First-principles data

Crystal  Symmetry  System  experiment  Functional  Remark  Magnetic moment per atom [μ_B/atom]
Nd-Ni-Ga compound Nd2Ni2Ga  Immm  -  -  LDA+U+SOC  -  1.23
Cr-Co-Zn compound Cr3Co4Zn  R-3m  -  -  r2SCAN  -  1.02
Mo-Ru-Co compound Mo6RuCo  Pm-3  -  -  HSE06  -  0.52
yttrium molybdenum niobium silicide (Y2MoNbSi2)  P-4m2  -  -  optB88-vdW  -  0.00
D019 Fe3Sn  P63/mmc  uniaxially strained by +1% along [1-100]  unstrained Fe3Sn (P63/mmc): saturation moment per atom = 1.7 μB (single crystal, 2 K, SQUID magnetometry)  r2SCAN  -  2.00
manganese gold carbide (Mn2AuC)  C2/m  -  -  PBEsol  -  1.16
cadmium manganese sulfide (Cd2MnS3)  P63mc  biaxially strained by +1% in the (11-20) plane  -  r²SCAN+rVV10  not the ground state  0.83
V4Se3S5  Cm  -  -  HSE06+D3(BJ)  -  0.35